First-principles data

Formula & Space group & Case & measured & Method & Remark & Result \\
\hline
monoclinic TaW$_{2}$Mo$_{3}$ & Pm, no. 6 & - & - & DFT-PBEsol & - & V/N 16 A^3/atom \\
trigonal In$_{3}$Al$_{2}$BN$_{6}$ & P31m, no. 157 & uniaxial strain ∥ [0001]: -0.5% & - & PET-MAD-S 1.6 (machine-learned potential) & - & E(ε) − E(0) 0.313 meV/atom; uniaxial normal stress (compression negative) -1.688 GPa \\
Ru2FeSn & Fm-3m & +1.2% biaxial strain in the (001) plane & - & DFT (LDA) & - & calculated E$_{g}$ 0.0 eV \\
orthorhombic MgZnO$_{2}$ & Pmc2$_{1}$, no. 26 & uniaxial strain ∥ [100]: +2% & - & AM05 & - & E(ε) − E(0) 1.575 meV/atom; uniaxial normal stress (compression negative) 2.112 GPa \\
rhombohedral Co$_{3}$NiGe$_{4}$ & R3, no. 146 & -1.6% (0001) biaxial strain & - & DFT (LDA) & - & V/N 11 A^3/atom \\
monoclinic Sc$_{4}$InGaN$_{6}$ & Pm, no. 6 & - & - & DFT-HSE06 & - & calculated minimum direct band gap 2.217 eV \\
HfNbTi2O8 & Pmmm & - & - & DFT-PBEsol & - & V/N 11 A^3/atom \\
orthorhombic W$_{3}$MoTe$_{8}$ & Pmm2, no. 25 & +3% (010) biaxial strain & - & rev-vdW-DF2 & doubtful & harmonic mean of the directional hole effective masses 1.111 m0; E(ε) − E(0) 20.34 meV/atom \\
rhombohedral AgCuAl$_{2}$ & R3m, no. 160 & +1% (11-20) biaxial strain & - & DFT-PBE & doubtful & ⟨v$_{F}$⟩ 8.125 10⁵ m/s \\
MgTiO3 & I4/mcm & - & MgTiO3 (R-3): band gap = 3.7 eV (298 K) & DFT-HSE06 & - & calculated E$_{g}$ 3.7 eV \\
tetragonal GaBAs$_{2}$ & P-4m2, no. 115 & - & - & PET-OMAD-S (machine-learned potential) & - & isotropic shear modulus μ (Hill approximation) 57.23 GPa; E$_{Hill}$ 142.3 GPa; elastic constant C$_{11}$ 178.8 GPa; elastic constant C$_{12}$ 34.10 GPa; elastic constant C$_{13}$ 61.25 GPa; elastic constant C$_{33}$ 161.8 GPa \\
monoclinic Ga$_{2}$AlAs$_{2}$Sb & Cm, no. 8 & [001]–[010] shear strain: +2.25% & - & PET-MAD-S 1.6 (machine-learned potential) & - & E(ε) − E(0) 1.268 meV/atom; σ$_{shear}$ 0.748 GPa \\
eta-AuSn$_{4}$ & Ccce, no. 68 & -0.75% (010) biaxial strain & unstrained AuSn4 (Aea2): volume = 24.84 Å³/atom (diffraction) & PET-MAD-S 1.6 (machine-learned potential) & - & V/N 25 A^3/atom \\
TlGaAl2Sb4 & P-4m2 & - & - & PET-OMat-S (machine-learned potential) & - & elastic constant C$_{44}$ 30.50 GPa \\
Sn3GeO8 & Cmmm & - & - & SevenNet-0 (machine-learned potential) & without LO-TO splitting & maximum zone-center phonon frequency (no LO-TO splitting) 728 cm-1 \\
cubic perovskite CsCdCl$_{3}$ & - & - & CsCdCl3 (P63/mmc): optical gap = 4.75 eV (optical absorption) & DFT-HSE06 & - & calculated E$_{g}$ 2.7 eV \\
1T-NiTe$_{2}$ & - & - & - & DFT (LDA) & - & DOS within ~0.2 eV of E$_{F}$ 0.520 states/eV per atom; ⟨v$_{F}$⟩ 6.162 10⁵ m/s \\
monoclinic NiAl & C2/m, no. 12 & +2% (010) biaxial strain & - & DFT-PBEsol & - & E(ε) − E(0) 7.573 meV/atom; mean in-plane stress σ$_{∥}$ (positive = tensile) 4.969 GPa \\
rhombohedral CoNi & R-3m, no. 166 & - & - & WC & - & V/N 10 A^3/atom \\
monoclinic AgCu$_{5}$Sn$_{2}$ & Pm, no. 6 & +2% (100) biaxial strain & - & DFT-PBEsol & - & calculated E$_{g}$ 0.0 eV \\
tetragonal ZrW$_{2}$N$_{3}$ & I4/mmm, no. 139 & - & - & r2SCAN+D3(BJ)+SOC & doubtful: it includes the strain energy of another functional's geometry & ΔE$_{f}$ -0.5 eV per atom \\
FeSb & P63/mmc & spins alternating (10-10) planes & - & DFT-r2SCAN & - & DOS within ~0.4 eV of E$_{F}$ 0.666 states/eV per atom; largest on-site spin moment 2.317 μ_B \\
D022 ZrAl$_{3}$ & I4/mmm, no. 139 & - & - & DFT (LDA) & - & frequency of the lowest Γ-point optical mode (negative values denote imaginary frequencies) 127.7 cm-1 \\
Fe2Mn & P-3m1 & - & - & DFT-PBEsol & not the ground state & V/N 10 A^3/atom \\
rhombohedral MnRu$_{3}$ & R-3m, no. 166 & - & - & DFT-PBEsol & not the ground state & DOS within ~0.2 eV of E$_{F}$ 1.840 states/eV per atom; ⟨v$_{F}$⟩ 2.702 10⁵ m/s; spin polarisation in the vicinity of the Fermi level 14.73 %; largest on-site spin moment 3.076 μ_B \\
hexagonal Nb$_{7}$Mn$_{6}$B$_{6}$C$_{2}$ & P6/m, no. 175 & - & - & DFT-PBE & - & cell length a 9.176 Å; c-axis lattice parameter 3.121 Å \\
monoclinic Zn$_{2}$TiSnO$_{6}$ & C2/m, no. 12 & - & - & rigid-ion Morse (force field) & - & V/N 12 A^3/atom \\
RuB2 & Pmmn & - & - & MS2 & doubtful: it includes the strain energy of another functional's geometry & ΔE$_{f}$ -0.2 eV per atom \\
Si3Ge2Sn & P3m1 & - & - & DFT (LDA) & - & V/N 22 A^3/atom \\
monoclinic RuRhCo$_{2}$ & C2/m, no. 12 & +1% (100) biaxial strain & - & PET-OMat-S (machine-learned potential) & - & V/N 13 A^3/atom \\
cotunnite PbF$_{2}$ & - & - & - & DFT-r2SCAN & doubtful & electron effective mass 0.94 m0 \\
orthorhombic Co$_{2}$Pt$_{3}$PdSi$_{3}$ & Amm2, no. 38 & - & - & BLYP & - & ΔE$_{f}$ -0.3 eV per atom \\